Simulation summary

With r2SCAN, we obtain for RbTlBe₂F₆ [#74] a computed band gap of 4.86 eV.

With HSE06, we obtain for MnUI₆ [#162] a computed band gap of 2.41 eV.

Calculations on FrRb₅F₆ [#12] with r2SCAN yield a computed band gap of 6.00 eV.

Calculations on Pt₃GaSi₂ [#11] with r2SCAN yield a computed band gap of 0.00 eV.

With r2SCAN+rVV10, we obtain for VS₂Br₂ [#2] a computed band gap of 1.44 eV.

With GW (G0W0 from r2SCAN), we obtain for Ca₄PtO₆ [#167] a computed band gap of 4.71 eV.

Calculations on Gd₃ONSe₂ [#12] with HSE06 yield a computed band gap of 2.77 eV.

With HSE06, we obtain for NdOBr [#129] (remark: 4f levels left out) a computed band gap of 5.65 eV.

Calculations on Sr₆Sn₂Ge [#189] with HSE06 yield a computed band gap of 0.00 eV.

With r2SCAN, we obtain for BaMgCuGa [#160] a computed band gap of 0.00 eV.

With HSE06, we obtain for TlMo3O8 [C2/m] a computed band gap of 2.26 eV.

With HSE06, we obtain for K₃NaMn₂Cl₉ [#164] a computed band gap of 0.00 eV.

With HSE06, we obtain for MgVO₂ [#166] a computed band gap of 3.14 eV.

With HSE06, we obtain for Cu3Se2Br [Cc] a computed band gap of 0.00 eV.

Calculations on Mg₂NbVO₆ [#146] with HSE06 yield a computed band gap of 2.83 eV.

With HSE06, we obtain for SmDyS₂I₂ [#25] (remark: 4f levels left out) a computed band gap of 3.47 eV.

Calculations on Rb₂LaNdS₄ [#10] with HSE06 (remark: 4f levels left out) yield a computed band gap of 3.28 eV.

With r2SCAN+U, we obtain for NaVCl₃ [#15] a computed band gap of 3.28 eV.

In experiments on RbBiGeS4 (monoclinic), the band gap is 2.23 eV. With HSE06, we obtain for RbBiGeS₄ [#14] a computed band gap of 2.58 eV.

Calculations on SrThP₂ [#166] with HSE06 yield a computed band gap of 0.89 eV.

With r2SCAN, we obtain for EuSbBS4 [Pnma] a computed band gap of 0.36 eV.

Calculations on HgIn2PaBr6 [C2] with HSE06 yield a computed band gap of 0.53 eV.

Calculations on FeAu₂ScO₆ [#15] with HSE06 yield a computed band gap of 2.11 eV.

With HSE06, we obtain for LaTaN3 [C2/m] a computed band gap of 1.81 eV.

Measurements on SrP2O6 (amorphous) find an optical gap of 6.8 eV (VUV transmission edge). With r2SCAN, we obtain for SrP₂O₆ [#14] a computed band gap of 6.35 eV.

With HSE06, we obtain for Ag₆CoF₁₂ [#2] a computed band gap of 0.00 eV.

With HSE06, we obtain for La₇PBr₁₂ [#148] a computed band gap of 0.17 eV.

Calculations on NpSe2S [P21/m] with HSE06 yield a computed band gap of 1.33 eV.

Measurements on WP2 (Cmc21) find a band gap of 0 eV (a metal, no gap). Calculations on WP₂ [#12] with HSE06 yield a computed band gap of 0.00 eV.

In experiments on CdZnSe2 (alloy, F-43m), the band gap is 2.1 eV (experimental value quoted from Adachi's 2009 compilation). Calculations on CdZnSe₂ [#31] with GW (G0W0 from r2SCAN) yield a computed band gap of 2.09 eV.

Calculations on Y₆NiS₅ [#12] with HSE06 yield a computed band gap of 0.00 eV.

Calculations on CaCu2O3 [Cmmm] with r2SCAN yield a computed band gap of 1.03 eV.